WNi2Fe in P4/mmm
functional: WC
theoretical energy gap: 0.00 eV

MnNiSeS in Pmm2, 1 + 1 superlattice
functional: rev-vdW-DF2
formation energy per atom: -0.46 eV per atom

SnAt2, isolated sheet, bilayer, 0° twist, At atop Sn
functional: r2SCAN+rVV10
ionisation energy: 5.47 eV

SnTi3 in Pm-3n
functional: r2SCAN+rVV10
formation energy per atom: -0.35 eV per atom

SnZrO4 in P-42_1m, periodic 2/2 multilayer
functional: MACE-MPA-0 (machine-learned potential)
volume per atom: 13.0 Å³/atom

Heusler SnCo2Ti in Fm-3m
functional: SOGGA
volume per atom: 13.4 Å³/atom
expt.: volume 13.91 Å³/atom (diffraction)

AlSiSb in P3m1
functional: r2SCAN
direction-averaged hole mass mh (harmonic mean): 0.205 m0

Hf2GaC in R-3m
functional: r2SCAN
electronic DOS in a window of about ±0.4 eV centered on the Fermi energy: 0.267 states/eV per atom

CsKRuI6 in R-3m, 2 + 2 superlattice
functional: r2SCAN
electronic DOS in a window of about ±0.4 eV centered on the Fermi energy: 0.546 states/eV per atom
spin polarization ratio near the Fermi energy: -64.21 %
maximum spin magnetic moment on a single atom: 1.460 μ_B

GaMnB in C2/m
functional: PET-OMat-S (machine-learned potential)
shear modulus (VRH average): 86.69 GPa
aggregate Young's modulus Y (VRH): 215.3 GPa
highest Γ-point phonon frequency of the simulation cell: 911.0 1/cm
isotropic Poisson ratio (VRH): 0.242
speed of sound (longitudinal, polycrystalline): 6.042 km/s
transverse acoustic velocity vT in polycrystalline form: 3.526 km/s

V5Nb5Ta2 in P2/m, periodic 1/1 multilayer
functional: r2SCAN
volume per atom: 16.2 Å³/atom

CoOs3Sc2 in R-3m
functional: HSE06
net magnetic moment μ: 0.22 μB per atom

ordered Ba0.5Sr0.5SnN2 in P222_1, periodic 2/2 multilayer
functional: r2SCAN
direction-averaged hole mass mh (harmonic mean): 1.119 m0

ordered TiTaGe0.5Si0.5 in P4mm
functional: SevenNet-l3i5 (machine-learned potential)
formation energy per atom: -0.58 eV per atom

ordered IrSnSe0.5S0.5 in P-1, periodic 4/4 multilayer
functional: HSE06
electron effective mass m*: 2.43 m0

ordered K0.5Na0.5CuTe0.5Se0.5 in P-3m1, periodic 2/2 multilayer
functional: PET-OMAD-S (machine-learned potential)
formation energy per atom: -0.54 eV per atom

SnSeS in P3m1, periodic 2/2 multilayer
functional: HSE06+D3
electron effective mass m*: 0.36 m0

Cd5ZnSeSTe4 in P3m1, periodic 1/1 multilayer
functional: MS2
remark: doubtful: it includes the strain energy of another functional's geometry
formation energy per atom: -0.44 eV per atom

TaNbAu8Ag2 in P4/mmm, 2 + 2 superlattice
functional: GAM
volume per atom: 18.5 Å³/atom

MoPdPt in Cmmm, 1 + 1 superlattice
functional: r2SCAN
electronic DOS in a window of about ±0.4 eV centered on the Fermi energy: 0.723 states/eV per atom
shear modulus (VRH average): 107.6 GPa
aggregate Young's modulus Y (VRH): 281.3 GPa
isotropic Poisson ratio (VRH): 0.307
speed of sound (longitudinal, polycrystalline): 5.148 km/s
transverse acoustic velocity vT in polycrystalline form: 2.715 km/s

TlAuSc2 in P4/mmm
functional: AM05
electronic DOS in a window of about ±0.4 eV centered on the Fermi energy: 0.880 states/eV per atom

Nb2ZrN in P4/nmm
functional: HSE06
formation energy per atom: -0.90 eV per atom

ordered K0.5Na0.5YbSe2 in P-6m2, periodic 1/1 multilayer
functional: Hartree-Fock
remark: 4f levels left out
theoretical energy gap: 8.68 eV

SnTiS4 in I-4, periodic 1/1 multilayer
functional: GLLB-SC
direction-averaged hole mass mh (harmonic mean): 1.014 m0